First-principles data

Calculations on La2ScAlO6 (space group I4/m) with DFT-PBEsol yield an enthalpy of formation of -3.5 eV/atom.
Calculations on WAl4 (space group Cm) (+0.5% uniaxial strain along [001]) with PET-OMAD-S (machine-learned potential) yield a strain energy of 0.247 meV atom⁻¹ and a stress along the uniaxial loading direction (positive for tension) of 0.984 GPa.
With MACE-MPA-0 (machine-learned potential), we obtain for niobium monoxide (space group Pm-3m) (+2% biaxial strain in the (001) plane) a lowest q = 0 optical phonon frequency ν_opt (minus sign if imaginary) of 29.34 1/cm.
Calculations on C15 CaRh2 (at 10 GPa) with LAK yield a cell volume per atom of 17 Å³ per atom.
Calculations on Ba3N (space group P63/mcm) (-0.5% uniaxial strain along [0001]) with DFT-PBE yield a mean lateral strain ε_lat of 0.023 %.
Calculations on Ba2TiMnO6 (space group P4/mmm) with MACE-MPA-0 (machine-learned potential) (remark: not the ground state; without LO-TO splitting) yield a highest phonon wavenumber at q = 0 (without LO–TO splitting) of 517 1/cm.
With DFT-r2SCAN, we obtain for PbSiGe2 (space group P3m1) (remark: without LO-TO splitting) a highest phonon wavenumber at q = 0 (without LO–TO splitting) of 371 1/cm.
With DFT-PBE, we obtain for cuprous fluoride (space group P6_3mc) a cell volume per atom of 12 Å³ per atom.
With DFT-PBE, we obtain for SrAl6HfO12 (space group C2) (-1.5% biaxial strain in the (001) plane) a hole effective mass (harmonic mean over directions) of 3.040 m0, a strain energy of 2.257 meV atom⁻¹ and a mean biaxial stress (tension positive) of -1.587 GPa.
Calculations on chalcopyrite NaPN2 (space group I-42d) (-1.6% biaxial strain in the (001) plane) with DFT-PBE yield a strain energy of 3.599 meV atom⁻¹ and a mean biaxial stress (tension positive) of -3.347 GPa.
With r2SCAN+rVV10, we obtain for Lu2FeAl3 (space group R-3m) a magnetization M of 0.4 μB/atom.
In the lab, unstrained AlAs (phase not stated) shows a band gap of 2.2 eV (at 0 or 4 K). With DFT-r2SCAN, we obtain for wurtzite aluminum arsenide (space group P6_3mc) (-3% biaxial strain in the (0001) plane) a calculated band gap of 1.9 eV.
With PET-MAD-S 1.6 (machine-learned potential), we obtain for In8SeSTe6 (space group Cmm2) (+3% uniaxial strain along [001], other dimensions held) a strain energy of 2.681 meV atom⁻¹ and a stress along the uniaxial loading direction (positive for tension) of 0.853 GPa.
Calculations on Hf2ZrTiO8 (space group I-42m) (+0.8% uniaxial strain along [100]) with GLLB-SC yield a calculated band gap of 5.6 eV.
Calculations on tungsten trisulphide (space group Pm-3m) (-2.4% biaxial strain in the (111) plane) with DFT-PBEsol yield a cell volume per atom of 25 Å³ per atom.
With GW (G₀W₀@PBE), we obtain for InGa3TeSe3 (space group P3m1) a calculated direct band gap of 1.049 eV.
In the lab, HfO2 (P21/c) shows a volume of 11.53 Å³/atom (diffraction). Calculations on monoclinic hafnium dioxide with revTPSS yield a cell volume per atom of 11 Å³ per atom.
In the lab, NbC (Fm-3m) shows a volume of 11.16 Å³/atom (diffraction). With SCAN, we obtain for rock-salt niobium(IV) carbide (space group Fm-3m) a cell volume per atom of 11 Å³ per atom.
Calculations on Zr2VN3 (space group C2/m) (+2% biaxial strain in the (001) plane) with DFT-PBEsol yield a calculated band gap of 0.0 eV.
Calculations on HfVTi2Si4 (space group Pmm2) with DFT-PBEsol yield an electronic density of states near the Fermi level (within about 0.2 eV) of 0.555 states/eV per atom.
With PET-OMat-S (machine-learned potential), we obtain for AgGaSeTe (space group Fmmm) a cell volume per atom of 25 Å³ per atom.
Calculations on a sheet of In2SSeTe with DFT (LDA) yield a calculated band gap of 0.0 eV.
With DFT (LDA), we obtain for a sheet of MoS2 (+1.5% biaxial strain in its plane) (remark: without LO-TO splitting) a highest phonon wavenumber at q = 0 (without LO–TO splitting) of 471 1/cm.
Calculations on antifluorite potassium telluride (+3.6% shear strain between [001] and [110]) with DFT-PBE yield a strain energy of 1.223 meV atom⁻¹ and a shear stress of 0.234 GPa.